Computed values

| compound | symmetry | case | functional | atomic volume [Å^3/atom] | measured |
|---|---|---|---|---|---|
| Li3BN2 | C2/m | - | r²SCAN+rVV10 | 9.1 | Li3BN2 (P42/mnm): volume = 9.45 Å³/atom (diffraction) |
| Bi2HgPbTe4 | P3m1, #156 | - | r²SCAN+rVV10 | 34.5 | - |
| BrCl2K | Pa-3, #205 | - | r²SCAN+rVV10 | 29.2 | - |
| Na2SnAs2 | Cmc21 | - | r²SCAN+rVV10 | 24.8 | - |
| CaO12Te4 | Im-3, #204 | spin polarization neglected | r2SCAN meta-GGA | 13.3 | - |
| YCd2GaS4 | P-3m1 | - | HSE06 hybrid DFT | 24.8 | - |
| AsCaLi | P4/nmm, #129 | - | r²SCAN+rVV10 | 20.5 | - |
| ordered MgIn0.5Ga0.5 | Pmmm, #47 | - | r2SCAN meta-GGA | 20.6 | - |
| AsPdSb | P2_13, #198 | - | r²SCAN+rVV10 | 20.4 | - |
| K6Li8Sb3 | P-3m1, #164 | - | r2SCAN meta-GGA | 36.8 | - |
| wurtzite manganese monoxide | - | - | r2SCAN meta-GGA | 12.8 | volume = 13.26 Å³/atom (diffraction) |
| LaZn2 | Imma | - | r2SCAN meta-GGA | 22.1 | volume = 23.00 Å³/atom (diffraction) |
| AlB2-type lutetium diboride | - | - | r2SCAN meta-GGA | 11.1 | volume = 11.26 Å³/atom (diffraction) |
| BaPtRa7 | Immm, #71 | - | r2SCAN meta-GGA | 65.5 | - |
| ilmenite-type O3SbTl | - | - | r²SCAN+rVV10 | 17.2 | O3SbTl (P6322): volume = 17.40 Å³/atom (diffraction) |
| AgBr4Na3 | Pm-3m, #221 | - | optB86b-vdW | 25.4 | - |
| Bi2IInS4 | C2/m, #12 | - | r²SCAN+rVV10 | 26.5 | - |
| CaF6GaLi | P-31c, #163 | - | r2SCAN meta-GGA | 12.1 | - |
| CsHfO(BO3) | P-62m | - | r2SCAN meta-GGA | 14.8 | - |
| Be2IrPt | Fm-3m, #225 | - | r2SCAN meta-GGA | 11.0 | - |
| Ca2Se4Sn | Cmmm, #65 | - | r²SCAN+rVV10 | 28.2 | - |
| C2H | P-3m1, #164 | - | DFT-LDA | 6.0 | - |
| Ni3Pt3Ti2 | P6_3/mmc, #194 | - | r2SCAN meta-GGA | 13.4 | - |
| L12 MnPt3 | Pm-3m, #221 | - | r2SCAN meta-GGA | 14.9 | volume = 14.80 Å³/atom (diffraction) |
| ScHg4H3 | P3m1 | - | r²SCAN+rVV10 | 17.3 | - |
| aluminum orthovanadate (AlVO4) | Pc, #7 | spin polarization neglected | r²SCAN+rVV10 | 9.5 | - |
| MgNNa | P4/nmm, #129 | - | r²SCAN+rVV10 | 13.4 | - |
| Ac2Ga5Hg2Tl | P-4m2, #115 | - | r2SCAN meta-GGA | 23.7 | - |
| BrSbTe | Pnma, #62 | - | r²SCAN+D4 | 33.3 | - |
| ordered Rb0.5Na0.5MgF3 | Cmcm, #63 | - | r2SCAN meta-GGA | 12.6 | - |
| PtSnSe | P213 | - | r2SCAN meta-GGA | 21.0 | - |
| KNaSe3 | Cmc2_1, #36 | - | r2SCAN meta-GGA | 28.1 | - |